{"compound": "Sn3CuO4", "space_group": "#99", "method": "rVV10", "unit cell dimension a [Å]": 3.888, "cell length c [Å]": 9.114}
{"compound": "GeS", "system": "sheet", "method": "PBEsol", "unit cell dimension a [Å]": 3.748, "length of lattice vector b [Å]": 3.987, "thickness d from the bottommost to the topmost atom [Å]": 2.405}
{"compound": "Al2PAs", "space_group": "#160", "system": "+0.5% biaxial strain in the (0001) plane ({111} of the parent cubic lattice)", "method": "PBEsol", "unit cell dimension a [Å]": 3.961, "cell length c [Å]": 19.29}
{"compound": "Cd2Hg3SeTe4", "space_group": "#44", "method": "PBEsol", "unit cell dimension a [Å]": 4.563, "length of lattice vector b [Å]": 22.76, "cell length c [Å]": 6.411, "crystal density [g/cc]": 7.064, "nearest-neighbor distance averaged over all atoms [Å]": 2.754, "shortest interatomic distance d_min [Å]": 2.672}
{"compound": "ZrTi2N3", "space_group": "#139", "method": "PBEsol", "unit cell dimension a [Å]": 3.079, "cell length c [Å]": 13.02, "crystal density [g/cc]": 6.162, "nearest-neighbor distance averaged over all atoms [Å]": 2.086, "shortest interatomic distance d_min [Å]": 2.041}
{"compound": "Ge3TiO8", "space_group": "C2/m", "system": "Bi substituting for Ge (site 1 of 2), 16.7% Bi", "method": "r²SCAN", "unit cell dimension a [Å]": 9.065, "length of lattice vector b [Å]": 6.008, "cell length c [Å]": 4.540, "doped-site bond distance d_avg, averaged over the 6 nearest neighbours [Å]": 2.133, "volumetric strain based on volume per atom [%]": 6.938}
{"compound": "R8 germanium", "space_group": "#148", "system": "with +2.4% equibiaxial strain applied parallel to (0001)", "method": "PBE", "unit cell dimension a [Å]": 10.26, "cell length c [Å]": 5.886}
{"compound": "gallium monosulfide (GaS)", "system": "free-standing 2D crystal", "method": "PBEsol", "unit cell dimension a [Å]": 3.562, "thickness d from the bottommost to the topmost atom [Å]": 4.614}
{"compound": "fergusonite yttrium orthoniobate", "space_group": "#15", "method": "r²SCAN", "unit cell dimension a [Å]": 7.082, "length of lattice vector b [Å]": 10.98, "cell length c [Å]": 5.092, "crystal density [g/cc]": 5.528, "nearest-neighbor distance averaged over all atoms [Å]": 1.952, "β (conventional cell) [°]": 131.8, "experiment": "a = 7.645, b = 10.999, c = 5.317 Å (structure refinement by Weitzel & Schröcke, on the paper's own axes), density = 5.52 g/cm³"}
{"compound": "TiWO5", "space_group": "#26", "system": "hafnium at the titanium position, 1 in every 4 substituted", "method": "PBEsol", "unit cell dimension a [Å]": 3.493, "length of lattice vector b [Å]": 5.487, "cell length c [Å]": 12.05, "doped-site bond distance d_avg, averaged over the 5 nearest neighbours [Å]": 2.012, "volumetric strain based on volume per atom [%]": 3.063}
{"compound": "SnNbS4", "space_group": "P3m1", "system": "In substituting for Nb, 1 in 4", "method": "rev-vdW-DF2", "unit cell dimension a [Å]": 3.605, "cell length c [Å]": 11.70, "doped-site bond distance d_avg, averaged over the 6 nearest neighbours [Å]": 2.623, "volumetric strain based on volume per atom [%]": 3.448}
{"compound": "Co3NiB2", "space_group": "#65", "system": "gallium at the cobalt position (site 3 of 3), 1 in every 18 substituted", "method": "PBEsol", "unit cell dimension a [Å]": 4.172, "length of lattice vector b [Å]": 7.026, "cell length c [Å]": 6.937, "doped-site bond distance d_avg, averaged over the 15 nearest neighbours [Å]": 2.472, "volumetric strain based on volume per atom [%]": 0.851}
{"compound": "HfSiC2", "space_group": "#36", "system": "bismuth at the silicon position, at a (10-10) biaxial strain of +1.5% (ordered structure's axes), site fraction 1/8", "method": "PBEsol", "unit cell dimension a [Å]": 3.396, "length of lattice vector b [Å]": 5.848, "cell length c [Å]": 10.87, "doped-site bond distance d_avg, averaged over the 4 nearest neighbours [Å]": 2.294, "volumetric strain based on volume per atom [%]": 2.158}
{"compound": "TaNbCN", "space_group": "R3m", "method": "LDA", "unit cell dimension a [Å]": 3.113, "cell length c [Å]": 15.28}
{"compound": "TiTaNb2N4", "space_group": "#156", "system": "bismuth at the tantalum position, 1 in every 4 substituted", "method": "r²SCAN", "unit cell dimension a [Å]": 2.989, "cell length c [Å]": 11.03, "doped-site bond distance d_avg, averaged over the 6 nearest neighbours [Å]": 2.394, "volumetric strain based on volume per atom [%]": 3.010}
{"compound": "InBN2", "space_group": "#115", "system": "cadmium at the indium position, 1 in every 8 substituted", "method": "PBE", "unit cell dimension a [Å]": 2.921, "cell length c [Å]": 4.759, "doped-site bond distance d_avg, averaged over the 4 nearest neighbours [Å]": 2.199, "volumetric strain based on volume per atom [%]": -0.332}
{"compound": "matlockite-type BaFCl", "space_group": "#129", "method": "PBE", "unit cell dimension a [Å]": 4.431, "cell length c [Å]": 7.328, "experiment": "a = 4.394 Å (PbFCl type)"}
{"compound": "gallium mononitride (GaN)", "method": "PBE", "unit cell dimension a [Å]": 3.220, "cell length c [Å]": 5.246, "experiment": "a = 3.189, c = 5.186 Å (wurtzite, 298 K)"}
{"compound": "ScAl5N6", "space_group": "#146", "system": "zinc at the scandium position, 1 in every 4 substituted", "method": "LDA", "unit cell dimension a [Å]": 5.485, "cell length c [Å]": 14.79, "doped-site bond distance d_avg, averaged over the 4 nearest neighbours [Å]": 2.005, "volumetric strain based on volume per atom [%]": -0.609}
{"compound": "alpha-SnS", "space_group": "Pnma", "system": "P substituting for S, under +2.4% of biaxial strain in the (100) plane, 1 in 16", "method": "rVV10", "unit cell dimension a [Å]": 11.23, "length of lattice vector b [Å]": 4.162, "cell length c [Å]": 4.541, "doped-site bond distance d_avg, averaged over the 3 nearest neighbours [Å]": 2.718, "volumetric strain based on volume per atom [%]": -0.895}
{"compound": "TiNbAlC", "space_group": "#164", "system": "scandium at the niobium position, 1 in every 8 substituted", "method": "r²SCAN", "unit cell dimension a [Å]": 3.090, "cell length c [Å]": 13.89, "doped-site bond distance d_avg, averaged over the 3 nearest neighbours [Å]": 2.245, "volumetric strain based on volume per atom [%]": 0.992}
{"compound": "In2GeSiO7", "space_group": "#8", "system": "phosphorus at the oxygen position (site 1 of 5), 1 in every 21 substituted", "method": "r²SCAN", "unit cell dimension a [Å]": 6.782, "length of lattice vector b [Å]": 8.910, "cell length c [Å]": 4.852, "average distance from the dopant atom to the nearest neighboring atom [Å]": 2.191, "volumetric strain based on volume per atom [%]": 3.966}
{"compound": "marcasite-type ruthenium diantimonide", "method": "PBEsol", "unit cell dimension a [Å]": 5.955, "length of lattice vector b [Å]": 6.663, "cell length c [Å]": 3.175, "crystal density [g/cc]": 9.084, "nearest-neighbor distance averaged over all atoms [Å]": 2.615, "shortest interatomic distance d_min [Å]": 2.615, "experiment": "a = 5.951, b = 6.674, c = 3.179 Å (X-ray diffraction, on the paper's own axes), density = 9.063 g/cm³ (loellingite, 298 K)"}
{"compound": "Ge3C", "space_group": "#115", "method": "PBEsol", "unit cell dimension a [Å]": 3.600, "cell length c [Å]": 5.232, "crystal density [g/cc]": 5.632, "nearest-neighbor distance averaged over all atoms [Å]": 2.164, "Ge–neighbour distance averaged over the 2 closest atoms [Å]": 2.187}